Calculations on zircon-type LaVO4 with DFT-HSE06 yield a calculated minimum direct band gap of 4.60 eV and a calculated Eg (with SOC) of 4.58 eV. As measured, LaVO4 (monoclinic monazite, P21/c) has a band gap of 3.5 eV (powder).